Simulation summary

Fe$_5$Sb$_2$ [Ibam, No. 72] was studied in r2SCAN, where its V/N equals 14.9 Å^3/atom. Within r2SCAN+rVV10, AuRuTe4 [P2/m] is found to have a V/N of 26.2 Å^3/atom. Within r2SCAN+rVV10, Ni$_2$SnTe$_2$ [P6$_3$/mmc, No. 194] is found to have a V/N of 20.7 Å^3/atom. In$_4$Ga$_3$Sn [Pc, No. 7] was studied in r2SCAN, where its V/N equals 23.9 Å^3/atom. Mo2CoIr [Pmm2] was studied in r2SCAN, where its V/N equals 14.0 Å^3/atom. Within r2SCAN, K$_3$Li$_2$PtF$_9$ [P$\bar{3}$m1, No. 164] is found to have a V/N of 13.6 Å^3/atom. Within r2SCAN+U+rVV10, RbVBr$_3$ [P6$_3$cm, No. 185] is found to have a V/N of 29.6 Å^3/atom. Measurements on it find a volume of 29.30 Å³/atom (diffraction). Within r2SCAN, CaRhAuSi$_2$ [I$\bar{4}$m2, No. 119] is found to have a V/N of 17.6 Å^3/atom. Within r2SCAN, PtCu$_{14}$Zn [Amm2, No. 38] is found to have a V/N of 11.9 Å^3/atom. Fe$_2$O(BO$_3$) [Pc, No. 7] was studied in r2SCAN+U, where its V/N equals 9.9 Å^3/atom. As measured, Fe2O(BO3) (P21/c) has a volume of 9.83 Å³/atom (diffraction). Within r2SCAN, LaPd$_{12}$ [I4/mmm, No. 139] is found to have a V/N of 16.6 Å^3/atom. NiPd3Se8 [C2/m] was studied in r2SCAN+rVV10, where its V/N equals 19.4 Å^3/atom. Within r2SCAN+rVV10, La$_4$P$_2$Cl$_3$ [P$\bar{3}$m1, No. 164] is found to have a V/N of 27.8 Å^3/atom. K$_3$CdNi$_2$F$_9$ [P$\bar{3}$m1, No. 164] was studied in r2SCAN+U, where its V/N equals 14.1 Å^3/atom. AcPuO$_5$ [Immm, No. 71] was studied in r2SCAN+U, where its V/N equals 17.9 Å^3/atom. Within r2SCAN, BaMgRuGa$_2$ [P4/mmm, No. 123] is found to have a V/N of 23.8 Å^3/atom. Within r2SCAN, Sr$_2$ZnMoN$_4$ [Pmmn, No. 59] is found to have a V/N of 15.7 Å^3/atom. Ti$_3$RuIr$_2$ [P4/mmm, No. 123] was studied in r2SCAN, where its V/N equals 14.7 Å^3/atom. Y6Au2N [P21/c] was studied in r2SCAN, where its V/N equals 24.7 Å^3/atom. RbHgInCl4 [P21/m] was studied in r2SCAN+rVV10, where its V/N equals 31.6 Å^3/atom. CsMgMoF$_6$ [Imma, No. 74] was studied in r2SCAN+U, where its V/N equals 16.5 Å^3/atom. Within r2SCAN, ScHfP$_2$ [I4$_1$/amd, No. 141] is found to have a V/N of 18.2 Å^3/atom. Pd$_{12}$Cu$_6$Se [R$\bar{3}$, No. 148] was studied in r2SCAN, where its V/N equals 14.1 Å^3/atom. NiRh$_2$Pt [I4/mmm, No. 139] was studied in r2SCAN, where its V/N equals 13.5 Å^3/atom. Within r2SCAN, Li$_2$LaAlH$_8$ [P$\bar{1}$, No. 2] is found to have a V/N of 9.7 Å^3/atom. ScZr$_2$In [P4/mmm, No. 123] was studied in r2SCAN, where its V/N equals 22.5 Å^3/atom. Within r2SCAN, Hf3Co6Ga2 [Im-3m] is found to have a V/N of 14.0 Å^3/atom. Cr$_2$FeRh$_9$ [P4/mmm, No. 123] was studied in r2SCAN, where its V/N equals 13.5 Å^3/atom. MgPd$_2$Pt [Fm$\bar{3}$m, No. 225] was studied in r2SCAN, where its V/N equals 15.4 Å^3/atom. Within r2SCAN, Sc2RuAl3 [R-3m] is found to have a V/N of 17.1 Å^3/atom. Pd$_5$Pt$_2$ [C2/m, No. 12] was studied in r2SCAN, where its V/N equals 15.0 Å^3/atom. HgPdF$_4$ [P2$_1$/c, No. 14] was studied in r2SCAN, where its V/N equals 13.9 Å^3/atom.